DFT results

HSE predicts that Rb2BiSbO4 [No. 5] has a computed E_g of 3.01 eV.

HISS+SOC gives ordered SnS0.6Te0.4 [No. 12] (remark: doubtful: so small a gap may close between the k-points) a computed E_g of 0.03 eV.

HSE06+D3(BJ) gives CaThBr6 [No. 12] a computed E_g of 4.81 eV.

revTPSS predicts that Ag2HgSiSe4 [No. 121] (remark: doubtful: the gap is so narrow that the bands may be crossed or inverted) has a computed E_g of 0.11 eV.

r²SCAN gives CdBe4S2Se3 [No. 44] (under uniaxial strain of -3% in the [010] direction) a computed E_g of 2.42 eV.

HSE gives ZrNi5 [Cmmm] (on the lattice of TiNi5) a computed E_g of 0.00 eV. Experiment gives unstrained ZrNi5 (AuBe5 type, F-43m) a band gap of 0 eV (a metal, no gap).

HSE predicts that Ba2Se3 [No. 109] has a computed E_g of 1.64 eV.

HSE predicts that B19 VPt (under uniaxial strain of -1.6% in the [010] direction) has a computed E_g of 0.00 eV.

DFT-LDA predicts that ordered Sn0.5Ge0.5 [No. 12] (at a pressure of 2 GPa) has a computed E_g of 0.00 eV.

BEEF-vdW predicts that LaAuSe2 [No. 58] (in the LaAuS2 lattice) has a computed E_g of 1.51 eV.

HSE gives KTlBa2Br6 [No. 146] (in the KTlPb2Br6 lattice) a computed E_g of 5.03 eV.

HSE06+D3 gives SeTe2 [No. 1] (-0.5% biaxial strain parallel to (001)) a computed E_g of 1.13 eV.

HISS+SOC predicts that PtNiCuAl2 [No. 8] has a computed E_g of 0.00 eV.

DD-r²SCANH predicts that R-Nb2O5 [No. 12] (+2% [010] uniaxial strain, lateral dimensions fixed) has a computed E_g of 4.36 eV. In experiments on unstrained Nb2O5 (amorphous), the band gap is 3.4 eV.

RS-DDH gives Na2HgSiS3Se [Cm] a computed E_g of 2.40 eV.

GGA-PBEsol predicts that Ni3O4 [No. 65] (remark: not the ground state; doubtful) has a computed E_g of 0.00 eV.

GAM predicts that Cs4Br3I [Cmmm] has a computed E_g of 3.55 eV.

MN15 predicts that LiSr2O6I [R-3] has a computed E_g of 6.55 eV.

r²SCAN+SOC predicts that TiTa2VC2 [Pm] has a computed E_g of 0.00 eV.

optB88-vdW gives BaSWO6 [No. 143] a computed E_g of 3.02 eV.

HSE predicts that Mg2GeTe4 [I-42m] has a computed E_g of 1.76 eV.

vdW-DF gives BaNi2P2 [I4/mmm] a computed E_g of 0.00 eV. In the lab, it shows a band gap of 0 eV (a metal, no gap).

r²SCAN+D3(BJ)-ATM gives ZnTa2N4 [No. 227] a computed E_g of 0.55 eV.

DFT-LDA predicts that Cu3C [No. 167] (in the Ni3C lattice) has a computed E_g of 0.00 eV.

SCAN gives polar orthorhombic ZrO2 a computed E_g of 4.37 eV. Measurements on ZrO2 (phase not stated) find a band gap of 5.8 eV.

r²SCANh predicts that SrGaAlTe4 [No. 125] has a computed E_g of 1.75 eV.

WC gives BaLaZn2Sb2 [P-3m1] a computed E_g of 0.00 eV.

r²SCAN+rVV10 predicts that Sr2MnO3 [Immm] (+0.5% uniaxial strain along [010]) has a computed E_g of 0.00 eV.

HSEsol gives LaCu2Sn3 [No. 191] (in the LaCu2Ga3 lattice) a computed E_g of 0.00 eV.

revM06 gives SrLaPSe [R3m] (+1.6% biaxial strain in the (0001) plane) a computed E_g of 3.00 eV.

HSE06+D3(BJ) gives CaNa2S2 [No. 164] a computed E_g of 4.13 eV.

DFT-LDA predicts that AgCuZnSiSe4 [I-4] (+1% biaxial strain in the (100) plane) has a computed E_g of 0.20 eV.